HSE06 run on epsilon-tellurium tetraiodide finished: calculated energy band gap = 2.73 eV
r2SCAN0 run on Bi2Ga4O9 in No. 55 finished: calculated energy band gap = 5.33 eV [experiment: band gap 2.75 eV (powder)]
r2SCANh run on bixbyite In2O3 in Ia-3 finished: calculated energy band gap = 2.50 eV [experiment: band gap 2.8 eV (indirect)]
r2SCAN+rVV10 run on Cu12Sb4S13 in I-43m finished: calculated energy band gap = 0.00 eV
PBEsol run on antimony trioxide in No. 227 finished: calculated energy band gap = 2.96 eV [experiment: band gap 4.2 eV (senarmontite)]
G₀W₀@r2SCAN, plus r2SCAN's shift by spin-orbit coupling run on BrInSb2Se4 in No. 12, structure relaxed with r2SCAN+rVV10 finished: calculated energy band gap = 1.64 eV [experiment: band gap 1.35 eV (UV-vis diffuse reflectance)]
r2SCAN, corrected for spin-orbit coupling run on FO5PbSeV in No. 61 finished: calculated energy band gap = 2.98 eV [experiment: FO5PbSeV (orthorhombic): band gap 2.69 eV]
r2SCAN+D3 run on Ba8Sn4S15 in Pca21 finished: calculated energy band gap = 2.37 eV [experiment: band gap 2.31 eV (orthorhombic)]